DFT results

| Compound | Space group | Case | Theory | Remark | Result | measured |
|---|---|---|---|---|---|---|
| Mo2 Ru1 W3 | P4/mmm | - | hybrid DFT (HSE06) | - | density of states within about 0.2 eV of the Fermi energy 0.639 states/eV per atom | - |
| BaGeO3 (barium metagermanate) | R-3 | +0.5% (11-20) biaxial strain | DFT-PBEsol | - | strain-induced change in total energy 0.332 meV per atom; average in-plane stress (tensile positive) 0.752 GPa | - |
| ordered W0.75Mo0.25Si2 | P4/mmm | - | AM05 | doubtful: it includes the strain energy of another functional's geometry | E_form -0.54 eV per atom | - |
| Cl1 Na1 O2 | C2/c | under uniaxial strain of -0.5% in the [001] direction | DFT (r2SCAN) | without LO-TO splitting | maximum zone-center phonon frequency (no LO-TO splitting) 842 cm-1 | - |
| BN (boron nitride) | P-6m2 | under uniaxial strain of -1.5% in the [1-100] direction | hybrid DFT (HSE06) | - | calculated bandgap energy 5.68 eV | unstrained BN (P-6m2): optical gap 6.04 eV (deep-UV cryogenic micro-photoluminescence of the exciton) |
| Sc2MnRu2Sn | P-3m1 | - | DFT (LDA) | doubtful: it includes the strain energy of another functional's geometry | E_form -0.33 eV per atom | - |
| C1 Si3 | P-6m2 | +2.25% (0001) biaxial strain | DFT (r2SCAN) | - | ε_⊥ (normal to the (0001) plane) -0.628 % | - |
| L12 trinickel aluminide | - | +0.8% (001) biaxial strain | optB86b-vdW+SOC | - | density of states within about 0.2 eV of the Fermi energy 0.930 states/eV per atom; largest on-site spin moment 0.237 Bohr magnetons; largest absolute orbital contribution to an atom's magnetic moment 0.015 Bohr magnetons | unstrained Ni3Al (cubic Cu3Au type (L1_2), Pm-3m): ordered moment 0.075 μB (for Ni, magnetisation) |
| Au1 Hf1 Pt2 | P4/mmm | - | MACE-MPA-0 (machine-learned potential) | - | cell volume per atom 16.8 Å^3/atom | - |
| 2H-molybdenum(IV) telluride | - | - | hybrid DFT (HSE06) | - | calculated E_g (direct) 1.474 eV | smallest direct gap 1.03 eV (room-temperature photoluminescence) |
| Ag2 Cd1 Ge1 Se3 Te1 | Cm | +1.6% (010) biaxial strain | DFT-PBEsol | - | calculated bandgap energy 0.00 eV | - |
| Bi1 Se1 Zr1 | Immm | - | DFT (r2SCAN) | - | density of states within about 0.2 eV of the Fermi energy 0.231 states/eV per atom | - |
| Ca1 La2 Mg3 | P4/mmm | - | hybrid DFT (HSE06) | doubtful: it includes the strain energy of another functional's geometry | E_form -0.14 eV per atom | - |
| LaPdAs | I41md | - | MS-PBEl | - | cell volume per atom 22.5 Å^3/atom | - |
| B2 Ta1 W1 | C2 | - | MS0 | - | calculated bandgap energy 0.00 eV | - |
| Co1 Ru7 | Fm-3m | - | PBEsol+DMFT | - | maximum PM-phase persistent d-shell moment 0.256 Bohr magnetons; largest instantaneous d-shell moment m_inst 1.590 Bohr magnetons; quasiparticle mass enhancement 1/Z 1.277 | - |